{"compound": "M'-TaGdO4", "method": "HSE06", "E_form [eV/atom]": -3.35}
{"compound": "Li3B3As2O9", "space_group": "P2_1/c", "method": "r²SCANh", "E_form [eV/atom]": -2.04}
{"compound": "K2MgTe2", "space_group": "Ibam", "method": "r2SCAN", "density [g/cm3]": 3.14, "energy relative to competing phases [meV per atom]": -24, "E_coh per atom [eV/atom]": 2.84}
{"compound": "NiMoB2(101) surface", "space_group": "Pnma", "system": "non-spin-polarized", "method": "r2SCAN", "surface energy σ [J/m²]": 2.93}
{"compound": "GeS2", "space_group": "P6_3mc", "method": "HSE06+D3", "volume [Å³ per atom]": 18.8, "experiment": "GeS2 (I-42d): volume = 22.88 Å³/atom (diffraction)"}
{"compound": "AuLaO3", "space_group": "Pbcm", "method": "HSE06", "calculated E_gap [eV]": 3.58}
{"compound": "Pd2Li2Si", "space_group": "I4/mmm", "method": "r²SCAN+rVV10", "density [g/cm3]": 6.08, "energy relative to competing phases [meV per atom]": 184, "E_coh per atom [eV/atom]": 3.80, "density of states at the Fermi level [per eV per atom]": 0.34}
{"compound": "LuMoO4", "space_group": "P-1", "method": "r²SCAN with independent particles and HSE06's gap, at long wavelengths", "static birefringence Δn (IPA)": 0.452, "static refractive index in the independent-particle approximation": 2.39}